formula; space group; case; functional; V/N [Å^3/atom]; experiment
rhombohedral Zr₂PCl₂; R-3m, No. 166; -; r2SCAN+rVV10; 21.4; -
trigonal BaGaSnH; P3m1, No. 156; -; r2SCAN+rVV10; 23.8; -
tetragonal Hf₂MoGe₂; P4/mbm, No. 127; no spin; DFT (r2SCAN); 17.4; -
tetragonal RbLi₂AcF₆; P4/mmm, No. 123; -; DFT (r2SCAN); 12.6; -
orthorhombic La₂AcIn; Cmcm, No. 63; -; r2SCAN+rVV10; 34.0; -
orthorhombic ordered Mg₀.₅Zn₀.₅Te₀.₂₅Se₀.₇₅; Amm2, No. 38; -; r2SCAN+rVV10; 25.8; -
orthorhombic NaCuHfSeS₂; Cmcm, No. 63; -; DFT (r2SCAN); 20.4; -
hexagonal thallium iodide (TlI); P6₃/mmc, No. 194; -; r2SCAN+rVV10; 52.5; TlI (Pm-3m): volume 36.99 Å³/atom (diffraction)
orthorhombic Ti₃In₅; Cmmm, No. 65; -; DFT (r2SCAN); 19.9; -
La3CuBr3; Pm-3m; -; r2SCAN+rVV10; 31.7; -
orthorhombic CdIBr; Pmmn, No. 59; -; r2SCAN+rVV10; 33.8; -
monoclinic La₂Cu; C2/m, No. 12; -; DFT (PBEsol); 27.9; -
rhombohedral Ti₂CO₂; R-3m, No. 166; -; vdW-DF3-opt2; 11.1; -
tetragonal Mn₂PtAl; I4/mmm, No. 139; -; DFT (r2SCAN); 14.7; -
HfGe2Te5; Cmcm; -; r2SCAN+rVV10; 30.2; -
rhombohedral SrTiCl₆; R-3, No. 148; -; r2SCAN+rVV10; 26.1; -
GeSO4; Pnma; -; hybrid DFT (HSE06); 17.0; -
tetragonal BaAgCuS₂; I-4m2, No. 119; -; DFT (r2SCAN); 21.0; -
tetragonal IrOsO₄; I4₁md, No. 109; -; DFT (r2SCAN); 10.6; -
trigonal Ca₃Al₂Si₄; P-3m1, No. 164; -; DFT (r2SCAN); 21.7; -
tetragonal LaIrB; I4₁md, No. 109; -; DFT (PBE); 18.2; -
Mg3Pd; Fm-3m; -; DFT (r2SCAN); 18.0; Mg3Pd (P63cm): volume 19.39 Å³/atom (293 K, diffraction)
tetragonal LuCu₂Si₂; I4/mmm, No. 139; -; DFT (r2SCAN); 15.0; -
Rb2BiCl3F2; P21/m; -; r2SCAN+rVV10; 25.8; -
trigonal TiGe₂O₆; P-31m, No. 162; -; r2SCAN+rVV10; 9.5; -
monoclinic LiInI; C2/m, No. 12; -; r2SCAN+rVV10; 28.7; -
trigonal bismuth sulfoiodide (BiSI); P3m1, No. 156; -; r2SCAN+rVV10; 32.7; BiSI (Pnma): volume 29.62 Å³/atom (diffraction)
natisite-type lithium titanium silicate; -; -; DFT (r2SCAN); 10.1; -
trigonal In₃PS₂; P3m1, No. 156; -; r2SCAN+rVV10; 26.2; -
rhombohedral potassium germyl (KGeH₃); R3m, No. 160; -; r2SCAN+rVV10; 18.0; -
Li3Ba2BiTe3; Pmm2; -; r2SCAN+rVV10; 29.5; -
CaB2S4; R3c; -; DFT (r2SCAN); 20.6; -